Simulation summary

Formula, Symmetry, Theory, Remark, Maximum zone-center phonon frequency (no LO-TO splitting) [cm⁻¹], observed
Ta4Mo intermetallic, R-3m, EAM (force field), without LO-TO splitting, 186, -
indium gallium arsenide In4GaAs5, I-4, PBEsol, without LO-TO splitting, 241, "In0.8Ga0.2As (alloy, F-43m): highest zone-centre phonon 250 cm⁻¹ (far-infrared reflectivity)"
LaRu2GeN, Cmcm, PBEsol, without LO-TO splitting, 821, -
Au5Al intermetallic, P-62m, PBEsol, without LO-TO splitting, 189, -
RbAu2PSe4, I222, PET-OMAD-S (machine-learned potential), without LO-TO splitting, 405, -
Sc4Pd5Ag intermetallic, P4/mmm, PET-OMat-S (machine-learned potential), without LO-TO splitting, 255, -
CoPt2Ni3 intermetallic, P-3m1, EAM (force field), without LO-TO splitting, 296, -
MoPt3Pd3 intermetallic, P6_3/m, PBEsol, without LO-TO splitting, 226, -
Pd2NiSb6, P-31m, PBEsol, without LO-TO splitting, 217, -
BaMg2Ag4Zn intermetallic, R-3m, PET-OMAD-S (machine-learned potential), without LO-TO splitting, 247, -
Cd4ZnSeTe4, I-4m2, Stillinger-Weber (force field), without LO-TO splitting, 260, -
MgScZn3 intermetallic, Cmcm, PBEsol, without LO-TO splitting, 251, -
rubidium calcium chloride RbCa2Cl5, Immm, PBEsol, without LO-TO splitting, 253, -
NiAuSn6, R-3, PET-OMat-S (machine-learned potential), without LO-TO splitting, 207, -
PtAuAg2, P-6m2, PBEsol, without LO-TO splitting, 180, -
Ga4NAs2Sb, I-42m, PBEsol, without LO-TO splitting, 522, -